First-principles data

PbSnCl6 [#51] was studied in rVV10, where its ρ equals 3.851 g/cm³, its mean nearest-neighbour distance equals 2.732 Å, its unit-cell edge length a equals 6.859 Å, its lattice constant b equals 10.84 Å, its unit-cell parameter c equals 6.247 Å and its average distance from the Sn site to its 6 nearest neighbors equals 2.667 Å.
ordered Na0.5Li0.5Se [#194] (constrained to the NaLiS2 lattice) was studied in PBEsol+D3(BJ), where its calculated minimum vertical band gap equals 0.675 eV.
BeCo [Pm-3m] was studied in PBEsol, where its unit-cell edge length a equals 2.576 Å, its ρ equals 6.603 g/cm³ and its mean nearest-neighbour distance equals 2.231 Å. In experiments on BeCo (Pm-3m), a = 2.62 Å (cP2) and the density is 6.307 g/cm³ (X-ray density).
Within non-SCC DFTB (tight binding), cubic diamond (C) (+0.75% equibiaxial strain in (111)) is found to have a volume of 5.8 A^3/atom. In the lab, unstrained C (Fd-3m) shows a volume of 5.67 Å³/atom (323 K, diffraction).
A sheet of CuAlPBr (-0.5% biaxial strain in its plane) was studied in PBE, where its mean nearest-neighbour distance equals 2.357 Å, its vertical distance between the top and bottom atoms equals 3.708 Å, its minimum first-shell coordination distance d_min of Al equals 2.221 Å and its longest Al–X distance (X = first-shell neighbor) equals 2.221 Å.
A two-dimensional crystal of Li3ScGa2S6 was studied in r2SCAN+rVV10, where its IP equals 7.23 eV.
Within PBE+SOC, half-Heusler TiPtGe [#216] (+1.6% equibiaxial strain in (001)) (remark: doubtful) is found to have an electron effective mass of 0.50 mₑ.
Al4C2Sn [#160] (at 4 GPa) was studied in r2SCAN+rVV10, where its calculated bandgap energy equals 0.00 eV.
Within r2SCAN, Ti2GeSi3 [P2/c] is found to have a volume of 14.4 A^3/atom.
Mg3Hg3S4Se2 [#8] was studied in WC (remark: doubtful: the gap is so narrow that the bands may be crossed or inverted), where its calculated bandgap energy equals 0.06 eV.
CoCuSbP [#156] (-1% equibiaxial strain in (11-20)) was studied in PBE, where its calculated bandgap energy equals 0.00 eV.
In4TeSeS2 [P3m1] was studied in MACE-MPA-0+D3(BJ) (machine-learned potential) (remark: without LO-TO splitting), where its maximum zone-center phonon frequency (no LO-TO splitting) equals 283 cm⁻¹.